Simulation summary

r2SCAN predicts that a neutral missing iridium atom (next to 4 Ir, 4 W and 4 Zn) in W2Ir3Zn in P4/mmm, #123 (24-atom supercell, referenced to the pure elements) has a defect formation enthalpy ΔHf of 2.39 eV.

r2SCAN gives ZrV3Co2 in Fmm2, #42 (remark: doubtful: the cell and its end members may not have kept one structure) a mixing enthalpy with respect to I4/mcm V2Co and I4/mcm Zr2Co of 73.91 meV atom⁻¹.

PBEsol gives the neutral oxygen interstitial in Ni5Ga6 in C2/m, #12 (33-atom host supercell) (remark: doubtful: it relaxed to a cell whose proportions differ from the given one's by over 8%) a density of states N(E) averaged over approximately EF ± 0.4 eV of 0.399 states/eV per atom.

r2SCAN gives a (001)-oriented slab of MgIn8 (t ≈ 10 Å, outermost In atoms replaced with Cd) a vacuum work function of 4.22 eV.

HISS predicts that the CuPtBiS3(0 0 1) surface in P212121, #19 (film 6.2 angstroms in thickness) has a valence band maximum below the vacuum level of 5.80 eV.

LDA predicts that Cs4BeAsP in R3m, #160 has a hole conductivity effective mass (directional harmonic mean) of 0.943 m_e, a polycrystalline shear modulus in the Voigt-Reuss-Hill approximation of 7.36 GPa, a Young's modulus (Voigt–Reuss–Hill average) of 19.37 GPa, a highest phonon frequency at q = 0 for the cell used in the calculation of 840.7 1/cm, a mixing enthalpy with respect to R-3m Cs4BeP2 and R-3m Cs4BeAs2 of 0.430 meV atom⁻¹ and a Voigt-Reuss-Hill Poisson ratio ν_VRH of 0.315.

r2SCAN gives In2PbMnCl6 in R-3 a length of lattice vector a of 7.630 Å and a cell parameter along the c axis of 17.32 Å.

LDA gives Sn4Cd4S4Te3Se in Fmm2, #42 a density of states N(E) averaged over approximately EF ± 0.4 eV of 0.166 states/eV per atom.

r2SCAN gives a neutral nickel-on-germanium antisite in Zr3Ni4Ge2Si2 in C2/m, #12 (33-atom host supercell) an average outward displacement of the defect's nearest neighbors of -0.050 Å and a largest atomic shift in the host crystal of 0.127 Å.

r2SCAN predicts that the (110) surface of V4CrCo in P4/mmm (8.2 Å film) has a vacuum work function of 4.63 eV.

SOGGA predicts that a lead-for-aluminum substitution in PdAl2 in Fm-3m, #225 (1 out of 32) (remark: doubtful) has a density of states N(E) averaged over approximately EF ± 0.4 eV of 0.331 states/eV per atom.

BLYP gives Fe5Co4Ni in P4/m, #83 a density of states N(E) averaged over approximately EF ± 0.4 eV of 0.970 states/eV per atom, a spin polarisation in the vicinity of the Fermi level of -69.93 % and a largest atomic spin magnetic moment of 2.743 Bohr magnetons.

r2SCAN gives the Ti4C3O(11-20) surface in R-3m, #166 (film 4.6 angstroms in thickness) an E_surf of 3.43 J/m^2.

LDA gives a neutral Cu-on-Y antisite in Mg2Y2Cu in C2/c (30-atom cell, from the pure elements) (remark: doubtful: it includes the strain energy of another functional's geometry) a defect formation enthalpy ΔHf of 1.34 eV.

PBEsol predicts that a neutral missing germanium atom (site 1 of 3) in Sn7Ge3Si4 in P1, #1 (42-atom supercell, referenced to the pure elements) (remark: doubtful: a label or description may not fit the structure that was computed) has a defect formation enthalpy ΔHf of 1.82 eV.

rev-vdW-DF2 predicts that a gold-for-niobium substitution in 2H-NbS2 (1 out of 8) has an energy of substitution of 4.35 eV.

LDA predicts that a (100) film of TiFePt2 (about 8 Å thick ({110} on the underlying tetragonal axes), with Ru for the outermost Fe) has a vacuum work function of 4.70 eV.

r2SCAN predicts that a (110)-oriented slab of RhPt2Al3 (t ≈ 8 Å, outermost Al atoms replaced with Ru) has a density of states N(E) averaged over approximately EF ± 0.2 eV of 0.608 states/eV per atom, a spin polarisation in the vicinity of the Fermi level of -5.41 % and a largest atomic spin magnetic moment of 1.956 Bohr magnetons.

r2SCAN gives rock-salt SnSe in Fm-3m a cell volume per atom of 27.3 Å³ per atom. As measured, it has a volume of 27.27 Å³/atom (diffraction).

r2SCAN predicts that a neutral As-on-Ni antisite in Nb4NiAs in P4/mcc (24-atom cell) has a density of states N(E) averaged over approximately EF ± 0.4 eV of 0.753 states/eV per atom.

PBEsol gives the (110) surface of HfAuCuIn in F-43m (6.9 Å film) a density of states N(E) averaged over approximately EF ± 0.2 eV of 0.714 states/eV per atom.

r2SCAN+D3(BJ)-ATM predicts that Cu2CdSiS3Se in Cm has a hole conductivity effective mass (directional harmonic mean) of 0.536 m_e.

HSE06 gives Pd9Te16N2 in R3m, #160 (widely separated impurity pair) (remark: doubtful: it includes the strain energy of another functional's geometry) a defect–defect interaction energy (negative if attractive) of -0.087 eV.

PBEsol predicts that a zirconium-for-lanthanum substitution in LaAg4Zn in F-43m, #216 (1 out of 4) has an energy of substitution of 1.48 eV.

optPBE-vdW gives a neutral O interstitial in PoS in P1 (24-atom cell, S-rich) (remark: doubtful: it includes the strain energy of another functional's geometry) a defect formation enthalpy ΔHf of -0.82 eV.

PBEsol+DMFT gives the (100) surface of PrMnSi in P4/nmm (3.9 Å film) a largest long-lived d-shell local moment in the paramagnetic state of 2.730 Bohr magnetons and a largest instantaneous d-electron local moment of 3.101 Bohr magnetons.

r2SCAN predicts that the CoCrAs2(1 0 0) surface in Pmn21, #31 (film 10.4 angstroms in thickness) (remark: doubtful: it includes the strain energy of another functional's geometry) has an E_surf of 1.35 J/m^2.

HSE06 predicts that a 2D slab of Ge4SSe2Te in Pm, #6 (1 monolayer) has a conduction band minimum below the vacuum level of 3.12 eV.

HSE06 predicts that a (100)-oriented slab of HfPt2Cu (thickness ≈ 8 Å, indexed as {110} in the underlying tetragonal cell, Li substituted for the outermost Cu) has a density of states N(E) averaged over approximately EF ± 0.2 eV of 0.608 states/eV per atom.

r2SCAN gives the Ga2AlSb3(10-10) surface in P63mc, #186 (film 3.7 angstroms in thickness) an E_surf of 0.44 J/m^2.

MACE-MPA-0 (machine-learned potential) predicts that DySBr in Pmmn, #59 (remark: doubtful: it includes the strain energy of another functional's geometry) has a ΔHf of -2.10 eV atom⁻¹.

PBEsol gives EuZnCuGa2 in I212121, #24 (remark: doubtful) a mixing enthalpy with respect to P4/nmm EuCu2Ga2 and P4/nmm EuZn2Ga2 of -1.921 meV atom⁻¹.